NaBa3N (P63/mmc): calculated and measured properties

### Resistivity at 300 K
| source | value | notes |
|---|---|---|
| expt. | 240 μΩ cm | 293 K, ideal resistivity |
| r²SCAN | 38.03 μΩ cm | calculated |

### Lattice constant a
| source | value | notes |
|---|---|---|
| expt. | 8.441 Å | hexagonal antiperovskite |
| PBEsol | 8.348 Å | calculated |
| r²SCAN | 8.516 Å | calculated |

### Band gap
| source | value | notes |
|---|---|---|
| expt. | 0 eV | metallic, no gap |
| rev-vdW-DF2 | 0.00 eV | calculated |
| r2SCAN+D3(BJ) | 0.00 eV | calculated |
| optB88-vdW | 0.00 eV | calculated |
| WC | 0.00 eV | calculated |
| PBE | 0.00 eV | calculated |
| vdW-DF-cx | 0.00 eV | calculated |
| rSCAN | 0.00 eV | calculated |
| MS2 | 0.00 eV | calculated |
| r²SCAN | 0.00 eV | calculated |
| LDA (VWN) | 0.00 eV | calculated |
| r2SCAN+rVV10 | 0.00 eV | calculated |
| PBEsol | 0.00 eV | calculated |
| HSE06 | 0.00 eV | calculated |
| LDA | 0.00 eV | calculated |

### Lattice constant c
| source | value | notes |
|---|---|---|
| expt. | 6.982 Å | hexagonal antiperovskite |
| PBEsol | 6.829 Å | calculated |
| r²SCAN | 6.931 Å | calculated |